Computed values

Crystal, Space group, System, Theory, Remark, top zone-centre optical mode [cm⁻¹], experimental value
tetragonal SrMg2In2, I4/mmm, -, DFT-HSE06, without LO-TO splitting, 287, -
rhombohedral ZnHgSi2O6, R3, -, DFT-PBEsol, without LO-TO splitting, 783, -
cubic nitrogen dioxide, Im-3, -, HSE06+D3, without LO-TO splitting, 1935, highest zone-centre phonon = 1724 cm⁻¹ (Raman)
orthorhombic In6PSb5, C222, +6.75% shear deformation between [100] and [010], DFT-r2SCAN, without LO-TO splitting, 292, -
orthorhombic Ta4ZrNbW2Co4, Amm2, -, DFT-r2SCAN, without LO-TO splitting, 332, -
Al4InNPAs3, Cm, -, DFT-r2SCAN, without LO-TO splitting, 698, -
orthorhombic CuSbTe, Pmn21, -, DFT-PBEsol, without LO-TO splitting, 182, -
tetragonal Ag2MnPbTe4, I-42m, -, DFT-r2SCAN, without LO-TO splitting, 203, -
tetragonal Cs4KCuO2S, P4/mmm, -, MACE-MPA-0+D3(BJ) (machine-learned potential), without LO-TO splitting, 623, -
CuAu-type copper indium diselenide, -, -, DFT-PBEsol, without LO-TO splitting, 207, CuInSe2 (I-42d): highest zone-centre phonon = 212 cm⁻¹ (unpolarised far-infrared reflectivity)
tetragonal La4Pd2Zn2BC, I4/mmm, "under uniaxial strain of +2.4% in the [100] direction, other dimensions fixed", DFT-r2SCAN, without LO-TO splitting, 798, -
rhombohedral Sc3S2, R-3m, -, DFT-r2SCAN, without LO-TO splitting, 334, -
Mg2ScPd3, P4/mmm, -, DFT-r2SCAN, without LO-TO splitting, 301, -
cubic Ba2ScAuO6, Fm-3m, -, DFT-r2SCAN, without LO-TO splitting, 716, -
orthorhombic WMo2Si6, C222, -, PET-OMAD-S (machine-learned potential), without LO-TO splitting, 409, -
trigonal MgPb2SSe2, P-3m1, -, MACE-MPA-0 (machine-learned potential), without LO-TO splitting, 278, -